Formula	Symmetry	System	Method	Volume [Å³/atom]	lab value
Gd₅Al₂Sb₆	Pbam, orthorhombic	-	PBE+U	28	-
ordered HgTe₀.₅S₀.₅	P4̄m2, tetragonal	-	AM05	29	-
KLaHf2O6	Amm2	at 4 GPa	SevenNet-0+D3(BJ) (machine-learned potential)	14	-
GaSb	R-3m	-	DFT-PBE	31	-
TiTa4Ru5	P4/mmm	-	vdW-DF2	17	-
cubic ReO₃	-	under 5 GPa	PET-OMat-S (machine-learned potential)	13	ReO3 (Pm-3m) at ambient pressure: volume 13.02 Å³/atom (diffraction)
zinc-blende AlAs	-	biaxially strained by +1% in the (111) plane	WC	24	unstrained AlAs (F-43m): volume 22.67 Å³/atom (diffraction)
Mo₂PS₂	R3̄m, rhombohedral	-	PBE+D3(BJ)	16	-
glaserite-type K₁.₅Na₀.₅CrO₄	-	under uniaxial strain of -1% in the [0001] direction	DFT (LDA)	14	unstrained K1.5Na0.5CrO4 (P-3m1): volume 15.96 Å³/atom (diffraction)
Hf₃SnO₈	Immm, orthorhombic	-	MACE-MPA-0 (machine-learned potential)	13	-
epsilon-TaN	P6̄2m, hexagonal	-	DFT-PBEsol	11	volume 11.34 Å³/atom (diffraction)
CoPdSi₂	P2₁/m, monoclinic	-	DFT-PBE	13	-
3R-GaSe	-	biaxially strained by -1.2% in the (0001) plane	DFT (LDA)	23	unstrained GaSe (P63/mmc): volume 24.24 Å³/atom (diffraction)
ScBN₂	P6̄m2, hexagonal	-	rVV10	15	-
AgIn₃As₂Se₂	P4̄m2, tetragonal	-	PET-OMAD-S (machine-learned potential)	28	-
bcc Fe	-	-	revPBE	12	volume 11.78 Å³/atom (diffraction)
WMo3N4	P-6m2	-	SevenNet-0 (machine-learned potential)	10	-
SrNb₂O₆	P4/mmm, tetragonal	biaxially strained by +1.5% in the (001) plane	DFT-PBEsol	14	unstrained SrNb2O6 (P21/c): volume 13.18 Å³/atom (diffraction)
ordered CdS₀.₅Se₀.₂₅Te₀.₂₅	P3m1, trigonal	-	PET-MAD-S 1.6 (machine-learned potential)	28	-
BaSnPb₂O₆	P4/mmm, tetragonal	-	MACE-MPA-0 (machine-learned potential)	16	-
hexagonal close-packed Zn	-	biaxially strained by +1.5% in the (112̄0) plane	vdW-DF	16	unstrained Zn (P63/mmc): volume 15.21 Å³/atom (diffraction)
VO₂	I4₁/amd, tetragonal	under 3 GPa	PET-OMat-S (machine-learned potential)	11	VO2 (P21/c) at ambient pressure: volume 9.79 Å³/atom (diffraction)
RbAu3AsI	P3m1	-	DFT-PBE	36	-
ZrNiSi4	Amm2	at 4 GPa	PET-MAD-S 1.6 (machine-learned potential)	14	-